Simulation summary

According to r2SCAN+rVV10, a Cu dopant on a Ge site in alpha-cristobalite germanium dioxide (1 in 8) has a net spin moment of the cell of 3 μB and a largest spin moment on one atom of 1.107 μB.
At the r2SCAN-L level, the zirconium molybdenum germanide ZrMoGe (space group Pnma) shows a density of states within about 0.4 eV of the Fermi level of 0.479 states/eV per atom.
According to hybrid DFT (HSE06), a neutral P-on-In antisite defect (site 1 of 3) in indium aluminum phosphide InAlP2 (space group Cm) (36-atom cell) (remark: doubtful) has a calculated widest gap near the Fermi level of 1.056 eV. As measured, Al0.5In0.5P (alloy, F-43m) has a smallest direct gap of 2.61 eV (film, 6e+17 carriers per cm³, p-type cladding layer in laser structure, photoreflectance).
According to DFT (LDA), the (100) face of iridium palladium germanide IrPdGe2 (space group Pmn2_1) (3.6 Å film) has a work function of 4.9 eV.
At the DFT-PBEsol level, the (11-20) face of titanium niobium nitride TiNb2N3 (space group P-6m2) (5.8 Å film) shows a density of states within about 0.2 eV of the Fermi level of 0.597 states/eV per atom.
According to DFT-PBEsol, the (10-10) face of Zr2Ta3Ir intermetallic (space group P6_3/mmc) (9.5 Å film) has a work function of 4.0 eV.
According to BEEF-vdW, the (100) uranium diarsenide surface (space group P4/nmm) (9.8 Å film) has a density of states within about 0.2 eV of the Fermi level of 1.482 states/eV per atom, a spin polarisation near the Fermi level of 81.47 % and a largest spin moment on one atom of 2.159 μB.
According to HLE17, a N dopant on an O site in beryllium cadmium oxide BeCdO2 (space group I-42d) (12.5% N) has a net spin moment of the cell of 1.001 μB and a largest spin moment on one atom of 0.608 μB.
At the DFT-PBEsol level, a neutral Al-on-Ga antisite (site 2 of 6) in Ga6AlN3P4 (space group R3m) (42-atom cell, from the pure elements) (remark: doubtful: it includes the strain energy of another functional's geometry) shows a defect formation energy of -0.3 eV.
At the EAM (force field) level, Ta5W4Cu (space group P4/mmm) shows an elastic constant C44 of 106.4 GPa, a Poisson's ratio (Hill average) of 0.309, a longitudinal speed of sound in a polycrystal of 4.350 km/s, a transverse speed of sound in a polycrystal of 2.284 km/s and an elastic Debye temperature of 299.1 K.
According to PBE0, SiC2N4 (space group Pn-3m) (remark: doubtful: the step to a band edge, which was taken from another method's bands, may not hold here) has a calculated widest gap near the Fermi level of 6.170 eV and a calculated gap between filled and empty levels of 6.170 eV.
At the r2SCAN+rVV10 level, a Fe dopant on a Ge site (5-fold site) in high-temperature Ru2Ge3 (1 in 24) (remark: doubtful: the moment doesn't fit the electron count, so bands are partly filled on this k-mesh) shows a net spin moment of the cell of 4.444 μB and a largest spin moment on one atom of 3.514 μB.
At the WC level, the (0001) face of Ir3Rh intermetallic (space group P6_3/mmc) (6.6 Å film) shows a calculated band gap of 0.0 eV.
According to MACE-MPA-0 (machine-learned potential), Mn substituting for Ru in B20 RuGe (space group P213) (1 in 16) has a substitution energy of 0.0 eV.
At the DFT (r2SCAN) level, a Zn dopant on a Mg site in MgYRh intermetallic (space group Pnma) (1 in 8) shows a density of states within about 0.4 eV of the Fermi level of 0.486 states/eV per atom.
At the DFT (r2SCAN) level, FeCoNi6 intermetallic (space group Fm-3m) shows a net moment of 1.2 μB/atom.
According to hybrid DFT (HSE06), a (100) film of EuZnSbF (about 8 Å thick) has an ionization energy of 3.4 eV.
According to MACE-MPA-0 (machine-learned potential), the strontium copper gallium silicide SrCuGaSi2 (space group I-4m2) has a volume of 19 Å³/atom.
At the r2SCAN+D3(BJ) level, a neutral I vacancy (next to 1 Cl and 1 I) in ICl (space group Cm) (32-atom cell) shows a mean outward shift of the defect site's first shell of neighbours of -0.499 Å and a largest shift of a host atom of 1.966 Å.
At the DFT (LDA) level, a neutral Hf vacancy defect in HfPt6Ag intermetallic (space group P4/mmm) (32-atom cell, from the pure elements) (remark: doubtful: it includes the strain energy of another functional's geometry) shows a defect formation energy of 7.1 eV.
According to vdW-DF-cx, the (11-20) face of Pt2Al3 intermetallic (space group P-3m1) (8.4 Å film) has a density of states within about 0.2 eV of the Fermi level of 0.271 states/eV per atom.
According to r2SCAN-L, a neutral Cu-on-In antisite in CaCuIn (space group P31m) (27-atom cell, from the pure elements) (remark: doubtful: it includes the strain energy of another functional's geometry) has a defect formation energy of 0.9 eV.
According to r2SCAN+SOC, a Mn dopant on a Si site (site 1 of 2) in palladosilicide (palladium silicide) (16.7% Mn) has a density of states within about 0.4 eV of the Fermi level of 0.309 states/eV per atom, a net spin moment of the cell of 4.773 μB, a largest spin moment on one atom of 4.192 μB and a largest orbital moment on one atom, in size of 0.005 μB.
According to PET-MAD-S 1.6 (machine-learned potential), the sodium tantalum vanadium telluride Na9Ta2VTe12 (space group P3m1) has a volume of 31 Å³/atom.
At the DFT (r2SCAN) level, the (10-10) surface of FeCoNi2 (space group P-3m1) (8.5 Å film) shows a work function of 4.9 eV.
According to DFT (r2SCAN), the (101) surface of Sc3Ir2Zn (space group P4/mmm) (12.1 Å film) has a work function of 3.8 eV.
According to DFT (r2SCAN), the (010) surface of Ag2CuZn3 (space group Cmmm) (12.6 Å film) has a work function of 4.6 eV.
According to hybrid DFT (HSE06), the (001) face of In2Cu2Sn intermetallic (space group C2/c) (5.7 Å film) (remark: doubtful: it includes the strain energy of another functional's geometry) has a surface energy of 0.6 J/m2.
According to DFT (r2SCAN), the (101) face of Pt5Zn intermetallic (space group P4/mmm) (10.7 Å film) (remark: doubtful) has a density of states within about 0.2 eV of the Fermi level of 1.062 states/eV per atom.
At the DFT-PBEsol level, a neutral Rh-on-Mg antisite defect (site 2 of 2) in magnesium iron rhodium germanide Mg2FeRh4Ge (space group P4/mmm) (32-atom cell) shows a density of states within about 0.4 eV of the Fermi level of 0.499 states/eV per atom, a spin polarisation near the Fermi level of -6.56 %, a net spin moment of the cell of 18.62 μB and a largest spin moment on one atom of 3.296 μB.
According to hybrid DFT (HSE06), a Ru dopant on a Cu site in chalcopyrite copper aluminum ditelluride (1 in 8) (remark: doubtful: the run may have ended in a false, metastable or unconverged electronic or spin state) has a calculated widest gap near the Fermi level of 0.239 eV, a calculated gap between filled and empty levels of 0.000 eV, a net spin moment of the cell of 1 μB and a largest spin moment on one atom of 0.777 μB. As measured, undoped CuAlTe2 (I-42d) has a band gap of 2.06 eV.
According to DFT (r2SCAN), the (100) face of Mg4RhCu intermetallic (space group I422) (6.3 Å film) has a density of states within about 0.2 eV of the Fermi level of 0.413 states/eV per atom.